Computed values

Task: estimate the MS-B86bl result for ZrFeRhGa in F-43m.
Answer: volume 14.6 Å³/atom

Task: estimate the r²SCAN+SOC result for PtNi2Co3 in P4/mmm.
Answer: density of states within about 0.2 eV of the Fermi level 0.955 states/eV per atom, largest spin moment on one atom 2.017 μB and largest orbital moment on one atom, in size 0.088 μB

Task: estimate the PET-OMAD-S (machine-learned potential) result for glaserite-type Cs3NaMo2O8.
Answer: bulk modulus 25 GPa

Task: estimate the DFT-r2SCAN result for Ba4PtP in P2/m (+1% biaxial strain in the (010) plane).
Answer: longest distance from P to its first shell of neighbours 3.176 Å

Q: What does DFT-PBEsol give for YBiO4 in P2/c?
A: The elastic Debye temperature is 347.6 K.

Task: estimate the DFT-PBEsol result for RbKAu2Se2 in P-3m1.
Answer: bulk modulus 37 GPa

Q: What does r²SCAN+D3(BJ) give for Sb4S2TeSe3 in Pm?
A: The mean electron mass is 0.16 m_e.

Task: estimate the rVV10 result for TaMoSSe3 in P3m1.
Answer: density of states within about 0.2 eV of the Fermi level 0.454 states/eV per atom, shear modulus (Hill average) 26.39 GPa, Young's modulus (Hill average) 67.40 GPa, elastic constant C11 158.5 GPa, elastic constant C12 50.63 GPa and elastic constant C13 12.04 GPa

Q: What does DFT-PBEsol give for KSrMg4 in F-43m?
A: The longitudinal speed of sound in a polycrystal is 4.461 km/s, the transverse speed of sound in a polycrystal is 2.521 km/s and the elastic Debye temperature is 264.3 K.

Q: What does PET-OMAD-S (machine-learned potential) give for CaIrAg in Imma?
A: The bulk modulus is 119 GPa.

Task: estimate the DFT-PBEsol result for LiYPdSn in F-43m.
Answer: lowest optical phonon at the zone centre (negative if imaginary) 131.4 cm⁻¹ and birefringence (extraordinary less ordinary index) 0.000

Task: estimate the HSE06+D3 result for CaN2Cl2 in C2/m (under biaxial strain of +1.6% in the (001) plane) (remark: without LO-TO splitting).
Answer: top optical phonon 2552 cm-1

Task: estimate the DFT-r2SCAN result for CdZn6Se7 in R3m.
Answer: volume 23.5 Å³/atom

Q: What does v2-sregTM give for Ba2ZrSnO6 in Fm-3m?
A: The computed band gap is 4.61 eV.
When BaZr0.5Sn0.5O3 (alloy, Pm-3m) is measured, the band gap is 4.2 eV (UV-vis diffuse reflectance at room temperature).

Task: estimate the DFT-PBEsol result for ordered InP0.6As0.4 in Imm2.
Answer: shear modulus (Hill average) 29.89 GPa, Young's modulus (Hill average) 77.26 GPa, Poisson's ratio (Hill average) 0.292, Vickers hardness (empirical estimate) 4.513 GPa, longitudinal speed of sound in a polycrystal 4.459 km/s and transverse speed of sound in a polycrystal 2.415 km/s

Task: estimate the DFT-PBEsol result for zinc-blende CdS (under uniaxial strain of +2.4% in the [111] direction, other dimensions fixed).
Answer: energy relative to the unstrained cell 4.236 meV/atom and uniaxial stress, positive in tension 2.275 GPa

Task: estimate the EAM (force field) result for beta-W (under biaxial strain of -2.4% in the (110) plane) (remark: without LO-TO splitting).
Answer: top optical phonon 267 cm-1

Task: estimate the PET-OMAD-S+D3(BJ) (machine-learned potential) result for MgSc2HfO6 in R-3.
Answer: volume 11.7 Å³/atom

Q: What does DFT-PBEsol give for B3AlN3As in Cm?
A: The density of states within about 0.2 eV of the Fermi level is 0.052 states/eV per atom, the shear modulus (Hill average) is 153.6 GPa, the Young's modulus (Hill average) is 376.3 GPa, the Poisson's ratio (Hill average) is 0.225, the Vickers hardness (empirical estimate) is 23.19 GPa and the longitudinal speed of sound in a polycrystal is 10.16 km/s.

Task: estimate the DFT-HSE06 result for CdPb3SeTe3 in R3m.
Answer: computed band gap 0.88 eV

Task: estimate the DFT-HSE06 result for BaB2HfO6 in R-3 (under uniaxial strain of -1% in the [11-20] direction).
Answer: computed smallest direct gap 6.789 eV, energy relative to the unstrained cell 0.721 meV/atom and uniaxial stress, positive in tension -1.732 GPa

Q: What does rVV10 give for CaAuLi in Imm2 (under 1.5 GPa)?
A: The density of states within about 0.2 eV of the Fermi level is 0.473 states/eV per atom.

Task: estimate the DFT-PBEsol result for BeCdSi2P4 in I-4 (remark: without LO-TO splitting).
Answer: top optical phonon 528 cm-1

Q: What does DFT-HSE06 give for orthorhombic CsPbBr3 in Pnma (under uniaxial strain of +1.6% in the [001] direction)?
A: The computed smallest direct gap is 3.890 eV.